Computed values

Formula & Symmetry & Case & Method & Result & experiment \\
\hline
Cs2Ag2SnTe4 & C222 & - & r²SCAN+rVV10 & bulk modulus B 17 GPa & - \\
chalcopyrite LiGaTe₂ & I4̄2d & start: r²SCAN & GW (G0W0 from r²SCAN) & computed energy gap 3.0 eV & band gap = 2.41 eV \\
columbite-type NiV₂O₆ & Pbcn & - & r²SCAN+U+rVV10 & V/N 10 Å³/atom & NiV2O6 (P-1): volume = 10.88 Å³/atom (diffraction) \\
(001) Ag₄TeSe₅ surface & P1̄ & slab: large & the study of adsorption in HSE06+D4 (starting from r²SCAN+rVV10's structures) & E_ads of CO (HSE06+D4) -0.16 eV & - \\
CuBe₂GaTe₄ & I4̄ & - & HSE & V/N 25 Å³/atom & - \\
Ti₅Pd & P4/mmm & - & r²SCAN+rVV10 & net magnetization 0.0 μB/atom & - \\
Sc₅Rh₄Si₁₀ & P4/mbm & - & r²SCAN & formation energy -0.9 eV atom⁻¹ & - \\
Fe₃TiO₈ & Immm & - & r²SCAN & V/N 10 Å³/atom & - \\
(110) Co₉Si₄ surface & I4/mcm & slab: large & the study of adsorption in BEEF-vdW (on RPBE's structures) & standard deviation of the sulfur adsorption energy over the BEEF-vdW ensemble 0.18 eV & - \\
RbPt₅Ge₂ & P4/mmm & - & r²SCAN & elastic shear modulus 28 GPa; Young's modulus of elasticity 72 GPa & - \\
Zr₆PtGa & Pm3̄ & - & r²SCAN & elastic shear modulus 45 GPa; Young's modulus of elasticity 120 GPa & - \\
ThSi2-type YSi2 & I41/amd & - & r²SCAN+rVV10 & mass per unit volume 4.21 g/cm^3; formation energy ΔE_cp relative to the most competing phases 74 meV/atom; atomisation energy per atom 5.25 eV atom⁻¹; Fermi-level density of states 0.41 per eV per atom & density = 4.39 g/cm³ (tetragonal, theoretical density) \\
CaMgPt₂P₂ & Pmc2₁ & - & r²SCAN & mass per unit volume 7.82 g/cm^3; formation energy ΔE_cp relative to the most competing phases 2 meV/atom; atomisation energy per atom 4.73 eV atom⁻¹; Fermi-level density of states 0.16 per eV per atom & - \\
W₅Mo & Cmmm & - & RPBE & CO adsorption energy (RPBE) -1.645 eV & - \\
Al4GeSi3O14 & P2 & no spin & r²SCAN & mass per unit volume 3.43 g/cm^3; atomisation energy per atom 6.25 eV atom⁻¹ & - \\
Fe7Al3 & C2/m & (100) surface & r²SCAN & surface energy 2.2 J/m² & - \\